Calculations on BaFeO3 (Pm-3m, cubic) with WC yield a net moment of 0.70 μB/atom. Measurements on it find a saturation moment per atom of 0.7 μB (cubic perovskite, powder, in a saturating field, magnetisation). With r2SCAN meta-GGA, we obtain for La2RuAlO6 (P4/mmm) (at 4 GPa) (remark: doubtful) a net moment of 0.08 μB/atom. Calculations on RuNi2Cd (Fm-3m, cubic) with PW91 yield a net moment of 0.54 μB/atom. Calculations on MgCuZn4O6 (P3m1, trigonal) (at 2 gigapascals) with DFT (PBE) yield a net moment of 0.04 μB/atom. With DFT (PBEsol), we obtain for lithium nickel dioxide (R-3m, rhombohedral) (at 10 gigapascals) a net moment of 0.25 μB/atom. Calculations on hexagonal gadolinium sesquioxide (ε_biax = +2% in the (0001) plane) with r2SCAN meta-GGA yield a net moment of 2.80 μB/atom. Calculations on Mo6Mn4Ru5 (P42/mnm, tetragonal) with DFT (PBE) yield a net moment of 0.00 μB/atom. Calculations on La2NiVO6 (P21/c, monoclinic) with PBE+U yield a net moment of 0.30 μB/atom.